Simulation summary

Nb$_{3}$W$_{5}$ in Im$\bar{3}$m, no. 229 / r²SCAN / mean atomic volume: 16.6 Å³/atom
CoCN$_{2}$ in P6$_{3}$/mmc, no. 194 / DFT-LDA / mean atomic volume: 8.3 Å³/atom
CeAg3Sb2 in P-3m1 / r²SCAN / mean atomic volume: 23.4 Å³/atom
TaMoRu2Ni2Si6 in Cm, No. 8, +3% uniaxial deformation along [001] / r²SCAN / mean atomic volume: 14.9 Å³/atom
Na$_{2}$H$_{11}$PO$_{8}$ in Pmn2$_{1}$, no. 31, ε_[100] = +1.5%, uniaxial / rVV10 / mean atomic volume: 9.6 Å³/atom; vs observed: unstrained Na2H11PO8 (Pmn21): volume 9.72 Å³/atom (diffraction)
tetragonal perovskite SrHfO$_{3}$ / GGA-PBEsol / mean atomic volume: 13.4 Å³/atom
Nb$_{2}$As$_{2}$P in Cm, no. 8 / GGA-PBEsol / mean atomic volume: 17.8 Å³/atom
PtPdV$_{6}$Si$_{4}$ in Pm, no. 6 / HSE / mean atomic volume: 13.2 Å³/atom
SnGe$_{12}$Si in R3m, no. 160 / GFN1-xTB (tight binding) / mean atomic volume: 24.7 Å³/atom
Hg4SSe2Te in Pmm2, at 2 GPa / GGA-PBEsol / mean atomic volume: 28.3 Å³/atom
Y2WMoSi2C in Cm, -2% uniaxial strain along [001] / PET-OMAD-S (machine-learned potential) / mean atomic volume: 17.0 Å³/atom
Ca2CdPBi in Cmc21 / r²SCAN / mean atomic volume: 27.1 Å³/atom